Calculations on NbVS₄ (space group Pbcm, No. 57) with r2SCAN+rVV10 yield a cell volume per atom of 19 A^3/atom. With r²SCAN, we obtain for DyZr3N2 (space group P-1) a cell volume per atom of 17 A^3/atom. Calculations on Ta₃O₄N (space group C2/m, No. 12) with r²SCAN yield a cell volume per atom of 12 A^3/atom. Calculations on L10 CoPt (space group P4/mmm, No. 123) with r²SCAN yield a cell volume per atom of 13 A^3/atom. Experimentally, it has a volume of 13.34 Å³/atom (diffraction). With r2SCAN+rVV10, we obtain for Co₃In₃P₄ (space group P2₁/m, No. 11) a cell volume per atom of 16 A^3/atom. Calculations on MgB₄O₇ (space group Pmn2₁, No. 31) with r2SCAN+rVV10 yield a cell volume per atom of 8 A^3/atom. With r²SCAN, we obtain for Ge₂O(BO₃)₂ (space group C2, No. 5) a cell volume per atom of 13 A^3/atom. With r2SCAN+rVV10, we obtain for Zn₅O₄ (space group I-4, No. 82) a cell volume per atom of 12 A^3/atom. With r2SCAN+rVV10, we obtain for monoclinic Se (space group P2₁/c, No. 14) (nonmagnetic calculation) a cell volume per atom of 30 A^3/atom. As measured, Se (P21/c) has a volume of 29.25 Å³/atom (150 K, diffraction). With r2SCAN+rVV10, we obtain for NaInSe₂ (space group R-3m, No. 166) a cell volume per atom of 24 A^3/atom. In experiments on it, the volume is 23.79 Å³/atom (diffraction). With r²SCAN, we obtain for NaMgHf₃N₅ (space group Cm, No. 8) a cell volume per atom of 12 A^3/atom. With r2SCAN+U, we obtain for ordered CoIn₀.₅Al₀.₅O₃ (space group Pna2₁, No. 33) a cell volume per atom of 10 A^3/atom. With r2SCAN+U, we obtain for Mn₂Fe₂OsF₁₅ (space group C2/c, No. 15) a cell volume per atom of 13 A^3/atom. With r²SCAN, we obtain for Zr₂Be₂SiB (space group P-62m, No. 189) a cell volume per atom of 13 A^3/atom. Calculations on NdZr₃Ta₂ (space group C2/m, No. 12) with r²SCAN yield a cell volume per atom of 23 A^3/atom. Calculations on Ba₂V₂Se₅ (space group P-1, No. 2) with r²SCAN yield a cell volume per atom of 27 A^3/atom. Calculations on YIn3O6 (space group P21/c) with r²SCAN yield a cell volume per atom of 13 A^3/atom. Calculations on Li₃TiN₂ (space group Ia-3, No. 206) with r²SCAN yield a cell volume per atom of 9 A^3/atom. Calculations on RuPoBr6 (space group Cm) with r2SCAN+rVV10 yield a cell volume per atom of 32 A^3/atom. With r2SCAN+rVV10, we obtain for YRh2Hg (space group P4/mmm) a cell volume per atom of 17 A^3/atom. Calculations on Ga₅Si (space group P-1, No. 2) with r²SCAN yield a cell volume per atom of 19 A^3/atom. Calculations on Li₁₆CuTi₅Nb₂Si₈O₃₉(O₂) (space group P1, No. 1) with r²SCAN yield a cell volume per atom of 10 A^3/atom. With r2SCAN+rVV10, we obtain for ordered HgGe₀.₅Si₀.₅As₂ (space group I-4, No. 82) a cell volume per atom of 24 A^3/atom. With r²SCAN, we obtain for Mn₃Zn (space group P4/mmm, No. 123) a cell volume per atom of 14 A^3/atom.